Computed values

According to HSE06, the (1 0 0) tetragonal GaScY surface (No. 129) (film thickness 12.7 Å) has an electron work function of 2.9 eV.
According to LDA, the point defect In$_\text{Sn}$ in NiAs-type CuSn (No. 194) (25% In doping) has a near-Fermi-level density of states (DOS, window half-width ≈ 0.4 eV) of 0.315 states/eV per atom.
According to optB88-vdW, the (0 1 0) monoclinic Co$_{5}$Cr surface (No. 8) (film thickness 6.2 Å) (remark: doubtful: it includes the strain energy of another functional's geometry) has a surface energy per unit area of 3.1 J/m².
At the r2SCAN level, monoclinic GaInN$_{3}$Y (No. 4) shows a conduction-band effective mass of 0.34 m0.
At the r2SCAN level, the (11$\bar{2}$0) hexagonal SV surface (No. 187) (film thickness 7.8 Å) (remark: doubtful) shows a surface energy per unit area of 0.9 J/m².
At the PBEsol level, the point defect Pd$_\text{Sc}^{×}$ (next to 12 Cu and 4 Sc) in trigonal Cu$_{8}$PdSc$_{3}$ (No. 156) (36-atom cell, chemical potentials of the pure elements) shows a formation enthalpy of -0.4 eV.
At the r2SCAN+D4 level, the point defect V$_\text{Hg}^{×}$ in tetragonal ordered HgS$_{0.5}$Se$_{0.5}$ (No. 122) (32-atom cell, chemical potentials of the pure elements) shows a formation enthalpy of 2.3 eV.
According to r2SCAN+D3(BJ), the point defect V$_\text{Pt}^{×}$ (next to 5 Se and 1 Te) in monoclinic Pt$_{3}$SSe$_{3}$Te$_{2}$ (No. 8) (27-atom cell, chemical potentials of the pure elements) (remark: doubtful: the cell, or its vacuum, may be too small for this result) has a formation enthalpy of 2.4 eV.
At the r2SCAN level, rhombohedral AgAl$_{2}$Cu$_{4}$Ni (No. 160) shows a unit-cell edge length a of 4.143 Å and a unit-cell parameter c of 20.40 Å.
According to optB88-vdW, the point defect V$_\text{O}^{×}$ (4-fold site) in pyrochlore Hg$_{2}$O$_{7}$Sb$_{2}$ (44-atom cell, chemical potentials of the pure elements) (remark: doubtful: it includes the strain energy of another functional's geometry) has a formation enthalpy of 2.7 eV.
At the PET-OMat-S (machine-learned potential) level, monoclinic Ag$_{3}$Ba$_{3}$Ca$_{2}$Pd$_{3}$Sr (No. 5) shows a mean atomic volume of 31 Å^3/atom.
At the r2SCAN+SOC level, the point defect N$_\text{C}$ in hexagonal AlCTaTi (No. 187) (1/8 substitution) shows a near-Fermi-level density of states (DOS, window half-width ≈ 0.4 eV) of 0.333 states/eV per atom.
According to r2SCAN, the point defect P$_\text{Se}$ (next to 4 Cu) in orthorhombic ordered Cu$_{2}$Te$_{0.5}$Se$_{2.5}$ (No. 59) (1/20 substitution) has a ΔE$_{sub}$ of 0.8 eV.
According to HISS, orthorhombic PdSi$_{2}$ (No. 58) has a mean atomic volume of 15 Å^3/atom.
At the r2SCAN level, monoclinic As$_{3}$GaIn$_{6}$P$_{4}$ (No. 8) shows a unit-cell edge length a of 7.263 Å, a lattice parameter b of 4.194 Å and a unit-cell parameter c of 24.12 Å.
At the r2SCAN level, the (1 0 0) tetragonal As$_{5}$ScY$_{4}$ surface (No. 87) (film thickness 9.0 Å) shows an ionisation energy of 4.1 eV.
Experiment gives CrSi (P213) a formation enthalpy of -15 kcal/mol (298 K). According to SCAN+rVV10, tetragonal CrSi (No. 129) (remark: doubtful: it includes the strain energy of another functional's geometry) has a formation energy per atom of -0.1 eV per atom.
At the PET-OMat-S (machine-learned potential) level, monoclinic CoNi$_{2}$RhRu (No. 8) shows a transverse acoustic velocity v$_{T}$ in polycrystalline form of 3.145 km/s and a Debye temperature (elastic) of 454.7 K.
According to MACE-MPA-0 (machine-learned potential), the point defect Au$_\text{Pt}$ (next to 8 Pt and 4 Y) in tetragonal CrPt$_{6}$Y (No. 123) (1/24 substitution) has a ΔE$_{sub}$ of 0.6 eV.
At the PBEsol level, a (11$\bar{2}$0)-oriented slab of Hg$_{2}$Yb (~10 Å thick) shows a unit-cell edge length a of 3.391 Å, a lattice parameter b of 8.453 Å, a mean NN distance of 2.969 Å and a distance between the outermost atomic planes of 7.687 Å.
According to optPBE-vdW, the (1 1 0) tetragonal Ni$_{4}$Rh surface (No. 139) (film thickness 7.2 Å) has a magnetic moment per atom of 0.7 Bohr magnetons per atom.
According to PBEsol, the (11$\bar{2}$0) trigonal AgScTe$_{2}$ surface (No. 164) (film thickness 10.4 Å) has an electron affinity χ of 4.4 eV.
At the HSE06 level, the (0 1 0) monoclinic BGa$_{4}$NP$_{4}$ surface (No. 8) (film thickness 3.6 Å) shows a surface energy per unit area of 0.4 J/m².
In experiments on PSi (Cmc21), the band gap is 1.71 eV. At the HSE06+D3 level, rhombohedral PSi (No. 160) shows a theoretical E$_{g}$ of 1.1 eV.